Calculated properties

PBE gives AgSr2CBr [P4/mmm, tetragonal] a density of states within about 0.2 eV of the Fermi energy of 0.305 states/eV per atom. PBE+SOC predicts that intermetallic MoCu [R-3m, rhombohedral] has a density of states within about 0.2 eV of the Fermi energy of 0.731 states/eV per atom and a Fermi velocity averaged over the Fermi surface of 5.764 10⁵ m/s. revPBE predicts that HfV3C4 (hafnium vanadium carbide) [C2/m, monoclinic] has a density of states within about 0.2 eV of the Fermi energy of 0.504 states/eV per atom. PBE+D3(BJ) predicts that TaW2ReSe8 (tantalum tungsten rhenium selenide) [Pmm2, orthorhombic] (-1.6% uniaxial strain along [001]) has a net magnetic moment μ of 0.02 Bohr magnetons per atom. PBEsol predicts that Li3SbO4 [I4/mmm, tetragonal] (+2.4% biaxial strain in the (001) plane, other dimensions held) (remark: without LO-TO splitting) has a highest-frequency Γ mode without LO–TO splitting of 702 cm^-1. vdW-DF-cx predicts that Zn2NBr [P3m1, trigonal] (remark: doubtful: the gap is so narrow that the bands may be inverted) has a hole effective mass (harmonic mean over directions) of 0.136 m_0. rSCAN predicts that HfSi3N4 [P4/mmm] has a density of states within about 0.2 eV of the Fermi energy of 0.335 states/eV per atom. PET-OMAD-S (machine-learned potential) predicts that GeSi3C3Sn [R3m, rhombohedral] has a C44 of 78.22 GPa. r²SCAN gives GaAl2P3 (gallium aluminum phosphide) [P3m1, trigonal] a volume of 20.6 Å^3/atom. PBEsol predicts that GaN (gallium nitride) [P63/mmc, hexagonal] has an arithmetic mean of the Voigt and Reuss shear moduli of 53.18 GPa, a Young's modulus (Voigt–Reuss–Hill average) of 147.6 GPa, an energy relative to wurtzite of 574.2 meV/atom and a Poisson's ratio (Hill) of 0.388. Experiment gives GaN (P63mc) a shear modulus of 118 GPa. Experiment gives GaN (wurtzite, P63mc) a Young's modulus of 287 GPa and a Poisson's ratio of 0.23. LDA predicts that BaPbZr2O6 (barium lead zirconium oxide) [Pmm2, orthorhombic] (+3% biaxial strain in the (001) plane, other dimensions held) has an average electron effective mass of 0.72 m_0. PET-OMat-S (machine-learned potential) predicts that Ba3HfTi2O9 (barium hafnium titanium oxide) [Pmm2, orthorhombic] (+1.2% biaxial strain in the (100) plane) has a volume of 14.2 Å^3/atom. PBE0 gives HfSn3O8 (hafnium tin oxide) [P-42m, tetragonal] a computed direct gap E_g,dir of 4.098 eV. r²SCAN predicts that Nb5Si3 (niobium silicide) [P63/mcm, hexagonal] (-3% biaxial strain in the (11-20) plane) has a computed band gap of 0.00 eV. When unstrained Nb5Si3 (I4/mcm) is measured, the band gap is 0 eV (metallic, no gap). PET-OMAD-S (machine-learned potential) predicts that Hf2TiNbN4 (hafnium titanium niobium nitride) [R3m, rhombohedral] (+1% biaxial strain in the (0001) plane) has a volume of 10.7 Å^3/atom. GFN1-xTB (tight binding) predicts that MoWS4 (molybdenum tungsten sulfide) [P-6m2, hexagonal] (remark: doubtful: it relaxed to a cell whose proportions differ from the given one's by over 8%) has a hole effective mass (harmonic mean over directions) of 0.727 m_0. PBE predicts that Ga3LuO6 (gallium lutetium oxide) [R3, rhombohedral] (remark: doubtful) has a ΔH_f of -2.24 eV per atom. PBE gives SrAg4PbO4 (strontium silver lead oxide) [C2, monoclinic] a bulk modulus K of 34 GPa. PBE+D3(BJ) predicts that CuAlCl4 (copper aluminum chloride) [P2/m, monoclinic] (+2.4% uniaxial strain along [100], other dimensions held) has a computed direct gap E_g,dir of 1.862 eV. In the lab, unstrained CuAlCl4 (P-42c) shows an optical gap of 4.3 eV (powder, diffuse reflectance edge). PBE+D3(BJ) predicts that BiSbSeTe2 [Cm] (-2.4% uniaxial strain along [100]) has a strain energy of 1.914 meV/atom and a σ (uniaxial, tension positive) of -0.841 GPa. PET-OMat-S (machine-learned potential) gives InGa2AlSb4 (indium gallium aluminum antimonide) [Cm, monoclinic] a bulk modulus K of 43 GPa. PBE+D3(BJ) gives InGaSe2 [R3m] a bulk modulus K of 29 GPa. PBEsol predicts that NaBaZrBiO6 [F-43m, cubic] (+1% biaxial strain in the (001) plane) has a strain energy of 2.640 meV/atom and a mean in-plane stress σ_∥ (positive = tensile) of 3.196 GPa. PET-OMAD-S (machine-learned potential) gives YSc3AlN5 (yttrium scandium aluminum nitride) [Cm, monoclinic] an arithmetic mean of the Voigt and Reuss shear moduli of 130.7 GPa and a Young's modulus (Voigt–Reuss–Hill average) of 318.7 GPa.